Computed values

We ran PBEsol on GaSb2P2As in P3m1, #156 and found that its enthalpy of formation is 0.1 eV per atom. When MoTi2N3 in P-3m1 is calculated with LDA (remark: doubtful: it includes the strain energy of another functional's geometry), the enthalpy of formation is -1.6 eV per atom. When FeCu3 in P4/mmm, #123 is calculated with PBEsol, the enthalpy of formation is 0.2 eV per atom. We ran PBEsol on SnGe3O8 in C2/m, #12 (remark: doubtful: it includes the strain energy of another functional's geometry) and found that its enthalpy of formation is -1.7 eV per atom. We ran MACE-MPA-0 (machine-learned potential) on magnesium titanate in P4mm, #99 and found that its enthalpy of formation is -2.9 eV per atom. Experiment gives MgTiO3 (R-3) a formation enthalpy of -1570 kJ/mol, or -3.26 eV/atom (298 K, Kubaschewski's thermochemical tables). We ran r2SCAN on CoFe in Pm-3m, #221 (remark: doubtful: it includes the strain energy of another functional's geometry) and found that its enthalpy of formation is -0.2 eV per atom. When TiWVC2 in R3m, #160 is calculated with r2SCAN, the enthalpy of formation is -0.6 eV per atom. When Al8P3As5 in Amm2, #38 is calculated with r2SCAN, the enthalpy of formation is -0.7 eV per atom. We ran PBE on Ge7C in Amm2 and found that its enthalpy of formation is 0.3 eV per atom. We ran PBE on CoNiTe2 in R-3m, #166 (remark: doubtful: it includes the strain energy of another functional's geometry) and found that its enthalpy of formation is 0.1 eV per atom. When ThRu2Ga2 in I4/mmm, #139 is calculated with MS2, the enthalpy of formation is -0.5 eV per atom. When Mo4S3Se2Te3 in P3m1 is calculated with rSCAN (remark: doubtful: it includes the strain energy of another functional's geometry), the enthalpy of formation is -0.6 eV per atom. We ran PBEsol+D3(BJ) on NaSb2 in Fd-3m, #227 (remark: doubtful: it includes the strain energy of another functional's geometry) and found that its enthalpy of formation is -0.1 eV per atom. We ran MS2 on Hg3S2Se in P-3m1 (remark: doubtful: it includes the strain energy of another functional's geometry) and found that its enthalpy of formation is 0.0 eV per atom. We ran r2SCAN on MgZnO2 in Cm (remark: doubtful: it includes the strain energy of another functional's geometry) and found that its enthalpy of formation is -2.2 eV per atom. When lanthanum scandate in P2/m, #10 is calculated with rev-vdW-DF2, the enthalpy of formation is -3.6 eV per atom. When ThGa in Pm-3m, #221 is calculated with PET-OMat-S (machine-learned potential), the enthalpy of formation is -0.4 eV per atom. We ran r2SCAN on Sc2CO in R-3m, #166 and found that its enthalpy of formation is -2.2 eV per atom. We ran PET-OMat-S (machine-learned potential) on PtCuIr in F-43m, #216 and found that its enthalpy of formation is 0.6 eV per atom. When Nb3CN2 in P-3m1 is calculated with PET-MAD-S 1.6 (machine-learned potential), the enthalpy of formation is -1.0 eV per atom. When h-magnesium oxide is calculated with LDA, the enthalpy of formation is -3.0 eV per atom. When MgO (Fm-3m) is measured, the formation enthalpy is -601.7 kJ/mol (298 K, Kubaschewski thermochemical tables). We ran r2SCAN on palladium disulfide in I41/amd, #141 (remark: doubtful: it includes the strain energy of another functional's geometry) and found that its enthalpy of formation is 0.1 eV per atom. When PdS2 (Pbca) is measured, the formation enthalpy is -81.2 kJ/mol (298 K). We ran PET-OMat-S (machine-learned potential) on IrSTe in Cm, #8 and found that its enthalpy of formation is -0.2 eV per atom. When PbSiCSn in P3m1 is calculated with LDA (remark: doubtful: it includes the strain energy of another functional's geometry), the enthalpy of formation is 0.4 eV per atom. When Ge2ScSbTe5 in R3m, #160 is calculated with rev-vdW-DF2, the enthalpy of formation is -0.4 eV per atom. When YPt2InBi in P4/nmm, #129 is calculated with PBEsol, the enthalpy of formation is -0.5 eV per atom. When bismuth antimonide in P63/mmc, #194 is calculated with TPSS, the enthalpy of formation is 0.1 eV per atom. We ran PBEsol on Ag2TaNbO6 in C2, #5 (remark: doubtful: it includes the strain energy of another functional's geometry) and found that its enthalpy of formation is -2.0 eV per atom. We ran PBEsol on CoPd in P-6m2 and found that its enthalpy of formation is 0.1 eV per atom. When ZrSnCl6 in P-31m, #162 is calculated with r2SCAN (remark: doubtful: it includes the strain energy of another functional's geometry), the enthalpy of formation is -1.7 eV per atom. When AuAg in P63/mmc, #194 is calculated with rSCAN (remark: doubtful: it includes the strain energy of another functional's geometry), the enthalpy of formation is 0.2 eV per atom. In the lab, Ag0.5Au0.5 (alloy, Fm-3m) shows a formation enthalpy of -0.95 kcal/mol (solid solution). When ScSbTe3 in P3m1, #156 is calculated with LDA, the enthalpy of formation is -0.5 eV per atom.